Calculated properties

compound, symmetry, case, method, remark, result, experimental value
hexagonal close-packed Al, -, "(10-11) face, d_slab = 15.3 Å", r2SCAN meta-GGA, -, average nearest-neighbor distance 2.820 angstrom; slab thickness between the outermost nuclei 13.39 angstrom; separation of the closest pair of atoms 2.818 angstrom, -
tetragonal Pb5Se2Te3, "I4/mmm, no. 139", "(100) face, d_slab = 8.9 Å", r2SCAN meta-GGA, -, calculated min. direct gap 1.138 eV, -
monoclinic FePtNi2, "Pm, no. 6", -, MACE-MPA-0 (machine-learned potential), -, heat of formation -0.14 eV per atom, -
rhombohedral Ge2Si7C, "R3m, no. 160", "(11-20) face, d_slab = 3.7 Å", sX-LDA, doubtful: this k-mesh is coarse for a metal, ionization potential 4.97 eV, -
CrB-type TiB, -, "(100) face, d_slab = 8.1 Å", HSEsol, -, calculated energy gap 0.00 eV, "bulk TiB (Pnma): band gap = 0 eV (a metal, no gap)"
GeSe2, I-42d, "Bi substituting for Ge, 1 in 16", r2SCAN meta-GGA, -, cell parameter a 5.991 angstrom; lattice parameter c 9.611 angstrom; average of the 4 shortest interatomic distances from the doping site 2.728 angstrom; ΔV_atom/V_atom 1.925 %, -
Rh2NiGa3, P4/mmm, "(110) surface, 8.5 Å film", r2SCAN meta-GGA, -, average nearest-neighbor distance 2.499 angstrom; slab thickness between the outermost nuclei 6.648 angstrom; separation of the closest pair of atoms 2.407 angstrom, -
hexagonal HfNbN2, "P-6m2, no. 187", "substitutional Ta on the Nb site (site 1 of 2), 1 out of 12", r2SCAN+SOC, doubtful: it includes the strain energy of another functional's geometry, energy of substitution 0.12 eV, -
InSbSe, Pm, "sheet, 2 layers", HSE06+D3, -, calculated min. direct gap 1.757 eV, -
cubic NaSrAs, "F-43m, no. 216", "(110) face, d_slab = 7.6 Å", DFT (PBEsol), -, E_surf 0.57 J m-2, -
triclinic PdSeICl, "P-1, no. 2", "ultrathin sheet, 2-layer stack", HSEsol, "doubtful: the cells may differ in a second way, such as a distortion that only some of them made, so their differences needn't come from the stated change", calculated energy gap 1.78 eV, -
ZrTi3Se8, -, "neutral Zr on the Ti site in a sheet, 36-atom supercell, referenced to the pure elements", DFT (PBEsol), -, ΔE_f -0.53 eV, -
monoclinic Ni6AuZn5, "P2/m, no. 10", "neutral vacant Zn site (next to 2 Au, 8 Ni and 2 Zn), 24-atom supercell, referenced to the pure elements", optB86b-vdW, doubtful: it includes the strain energy of another functional's geometry, ΔE_f 2.06 eV, -
trigonal CoIn8, "P31m, no. 157", "substitutional Pb on the In site (next to 9 In), 1 out of 24", vdW-DF2, -, electronic DOS in a window of about ±0.4 eV centered on the Fermi energy 0.529 states/eV per atom, -
cubic Ir4Cu3O12, "Im-3, no. 204", "substitutional Au on the Cu site, 1 out of 6", SG4, -, electronic DOS in a window of about ±0.4 eV centered on the Fermi energy 0.740 states/eV per atom, -
h-YInO3, -, -, HSE06 hybrid DFT, -, calculated largest energy gap near the Fermi level 3.566 eV; calculated energy gap between occupied and unoccupied states 3.566 eV, "band gap = 3.8 eV (powder, diffuse reflectance edge)"
orthorhombic Mg3ZrAu2, "Pmc21, no. 26", -, DFT (PBEsol), -, volume per atom 18.9 Å3/atom, -
tetragonal PrBi2O4Br, "P4/mmm, no. 123", -, r2SCAN meta-GGA, -, electronic DOS in a window of about ±0.4 eV centered on the Fermi energy 0.335 states/eV per atom; spin polarisation in the vicinity of the Fermi level 94.93 %; largest atomic spin magnetic moment 1.897 μB, -
trigonal MnHfAs2, "P-3m1, no. 164", -, mBEEF, doubtful: it includes the strain energy of another functional's geometry, heat of formation -0.69 eV per atom, -
Y6RuIn2, P31m, "Zr substituting for Y (14-fold site), 1 in 18", HSE06 hybrid DFT, doubtful: it includes the strain energy of another functional's geometry, energy of substitution 0.00 eV, -
orthorhombic ZrNiGe, "Pnma, no. 62", "(010) face, d_slab = 7.7 Å", DFT-LDA, doubtful: it includes the strain energy of another functional's geometry, E_surf 2.47 J m-2, -
CaO3, -, "(010) film, about 9 Å thick, with Se for the outermost O", DFT-LDA, -, calculated energy gap 1.66 eV, -
orthorhombic MoIrAl, "Imma, no. 74", -, r2SCAN meta-GGA, -, cell parameter a 4.599 angstrom; b-axis lattice constant 5.106 angstrom; lattice parameter c 7.489 angstrom; D_calc 11.91 g/cm3; average nearest-neighbor distance 2.495 angstrom; separation of the closest pair of atoms 2.466 angstrom, -
tetragonal Lu2NbVO8, "I-4m2, no. 119", -, SCAN+rVV10, -, volume per atom 13.2 Å3/atom, -